Calculated properties

compound & space group & case & theory & remark & result & expt. \\
\hline
GaAl₂P₃ & I-4m2 & (100) in-plane biaxial strain of -2% & GGA-PBEsol & - & orientationally averaged effective hole mass (harmonic average) 0.315 m_0; strain energy Es 9.325 meV per atom; average of the two in-plane principal stresses (tension taken as positive) -3.646 GPa & - \\
Sr₃Fe₂Al₇ & R-3m & - & GGA-PBE & - & magnetic moment 0.0 μB per atom & - \\
MoVS₄ & P-6m2 & (0001) in-plane biaxial strain of +2% & PBE+D3(BJ) & - & D(E) averaged from about 0.2 eV below to about 0.2 eV above EF 0.304 states/eV per atom; spin polarisation of the electronic states near the Fermi level -50.36 %; largest on-site spin moment 0.743 μ_B; strain energy Es 10.20 meV per atom; average of the two in-plane principal stresses (tension taken as positive) 4.827 GPa & - \\
MnBiGaTe₄ & - & free-standing 2D crystal & RPBE & - & D(E) averaged from about 0.2 eV below to about 0.2 eV above EF 0.358 states/eV per atom; spin polarisation of the electronic states near the Fermi level 4.05 %; largest on-site spin moment 3.932 μ_B & - \\
Li₂Ni₃SbO₈ & R-3m & (0001) in-plane biaxial strain of +1.5% & MACE-MPA-0 (machine-learned potential) & - & volume per atom 11 Å³ per atom & - \\
V₂H & I4₁/amd & - & GGA-PBE & - & volume per atom 10 Å³ per atom & - \\
Ba₂HfMnO₆ & P4/mmm & - & AM05 & not the ground state & electronic DOS g(EF) 0.169 states/eV per atom; spin polarisation of the electronic states near the Fermi level 99.99 %; largest on-site spin moment 2.775 μ_B & - \\
Ta3Sb2 & R-3m & - & MACE-MPA-0 (machine-learned potential) & without LO-TO splitting & highest optical phonon frequency at Γ 168 cm^-1 & - \\
In₄P₂NSb & R3m & - & r²SCAN & - & D_calc 5.431 g/cc; average nearest-neighbor distance ⟨dNN⟩ 2.443 Å; a 4.111 Å; cell length c 41.18 Å; average nearest-neighbor distance at the 4-coordinate N site 2.360 Å & - \\
SbNbO₄ & Cmmm & - & PET-OMat-S (machine-learned potential) & - & volume per atom 14 Å³ per atom & SbNbO4 (Pna21): volume 13.47 Å³/atom (diffraction) \\
NiSi & P63/mmc & started as wurtzite & RPBE & - & volume per atom 16 Å³ per atom & NiSi (Pnma): volume 12.09 Å³/atom (diffraction) \\
VAlO₃ & R32 & - & MACE-MPA-0 (machine-learned potential) & - & K0 210 GPa & - \\
beta-Si₃N₄ & - & relaxed from P63 & GFN1-xTB (tight binding) & - & calculated VBM–CBM gap 4.9 eV & Si3N4 (amorphous): band gap 5.0 eV (stoichiometric) \\
Pb2ScTaO6 & P4/mmm & - & GW (G0W0 from PBE) & - & calculated lowest direct bandgap 2.874 eV & - \\
MgZn₂O₃ & I-4m2 & (100) in-plane biaxial strain of +1% & rigid-ion Morse (force field) & - & strain energy Es 1.570 meV per atom; average of the two in-plane principal stresses (tension taken as positive) 2.146 GPa & - \\
InGaN2 & Pmc21 & +1.5% uniaxial strain along [010] & GGA-PBEsol & - & strain energy Es 1.904 meV per atom; σ_uniaxial (tensile > 0) 3.153 GPa & - \\